Calculated properties

* Ta3SiC (space group Cmcm): HSE06 volume per atom 14.1 Å^3/atom
* Ge3SiC4 (space group P-6m2), uniaxial strain ε = +1% along [11-20]: r2SCAN+rVV10 harmonic average of the effective mass of holes over crystal directions 0.651 m0, energy relative to the unstrained structure 1.997 meV/atom, uniaxial stress (tension positive) 4.304 GPa
* Ca2Hf2S3O3 (space group Fmm2): PBEsol formation energy -2.56 eV/atom
* NbTa5Mo6 intermetallic (space group Immm): PBEsol near-Fermi-level density of states (DOS, window half-width ≈ 0.4 eV) 0.713 states/eV per atom
* In3GaSe4 (indium gallium selenide) (space group R3m), under biaxial strain of +2% in the (0001) plane: GW (G0W0 from r2SCAN) calculated direct band gap 0.959 eV
* MnWP2 (manganese tungsten phosphide) (space group P63/mmc): MGGAC near-Fermi-level density of states (DOS, window half-width ≈ 0.2 eV) 0.389 states/eV per atom, largest single-site spin moment (m_max) 2.504 μB
* Ru6Al4CuNi intermetallic (space group P3m1), fixed Ru6Co4CuNi cell: HSE06 near-Fermi-level density of states (DOS, window half-width ≈ 0.4 eV) 0.456 states/eV per atom
* CO2-III (space group Cmce), under 2 GPa pressure: MACE-MPA-0+D3(BJ) (machine-learned potential) volume per atom 13.8 Å^3/atom; vs experimental value: CO2 (Pa-3) at ambient pressure: volume = 14.82 Å³/atom (150 K, diffraction)
* C4H14Cl2CoN2O6 (space group P21/c): r2SCAN magnetization M 0.10 μ_B/atom
* Y4Zn3Ga intermetallic (space group R-3m), uniaxial strain ε = +2.4% along [1-100]: r2SCAN average lateral strain -0.548 %
* CoN2 (cobalt nitride) (space group Pnnm): BLYP magnetization M 0.17 μ_B/atom
* InSc3N4 (indium scandium nitride) (space group Imm2), fixed GaSc3N4 cell: revTPSS electron band mass 0.55 m0
* BaVS3 (barium vanadium sulfide) (space group Pm-3m), under 4 GPa pressure: PET-OMat-S (machine-learned potential) volume per atom 20.5 Å^3/atom; vs experimental value: BaVS3 (P63/mmc) at ambient pressure: volume = 21.97 Å³/atom (diffraction)
* ZrHf2PtS8 (space group P3m1): rev-vdW-DF2 calculated energy gap 0.57 eV
* VTi3S4Te4 (space group P3m1): LDA near-Fermi-level density of states (DOS, window half-width ≈ 0.4 eV) 0.592 states/eV per atom, spin polarization near the Fermi level 3.16 %, largest single-site spin moment (m_max) 0.750 μB
* Co2PtCu intermetallic (space group P4mm): EAM (force field) G_VRH 53.42 GPa, modulus of elasticity (Hill average) 145.3 GPa, elastic stiffness c11 260.8 GPa, elastic stiffness c12 108.9 GPa, elastic stiffness c13 155.7 GPa, elastic stiffness c33 195.8 GPa
* C4Si (space group R3m), +2.4% uniaxial strain along [0001]: r2SCAN volume per atom 7.7 Å^3/atom
* ZnAl2O4 (space group Cmcm): SevenNet-l3i5+D3(BJ) (machine-learned potential) bulk modulus 202 GPa; vs experimental value: ZnAl2O4 (normal spinel, Fd-3m): bulk modulus = 201.7 GPa (high-pressure powder X-ray diffraction)
* NaAuC2 (space group P4/mmm), +2% biaxial strain in the (001) plane: HSE06 volume per atom 19.5 Å^3/atom
* LuSnO (lutetium tin oxide) (space group P4/nmm): SCAN+rVV10 calculated energy gap 0.00 eV
* TiCoPtAl intermetallic (space group F-43m), uniaxial strain ε = -1.2% along [001]: r2SCAN+rVV10 volume per atom 13.8 Å^3/atom
* CaMgMo2N6 (calcium magnesium molybdenum nitride) (space group P1), under biaxial strain of -2% in the (010) plane: PBEsol (remark: doubtful: it relaxed to a cell whose proportions differ from the given one's by over 8%) volume per atom 13.5 Å^3/atom
* Ba2BiTaO6 (space group R-3): v2-sregTM E_onset (α = 10 μm⁻¹) 3.336 eV, R at 589 nm 18.30 %, n(589 nm) 2.495, imaginary part of the refractive index at 589 nm 0.000, n(193 nm) 1.825, imaginary part of the refractive index at 193 nm 1.385
* Ru2CoNi4 intermetallic (space group Imm2): HSE06 (remark: doubtful: it includes the strain energy of another functional's geometry) formation energy 0.11 eV/atom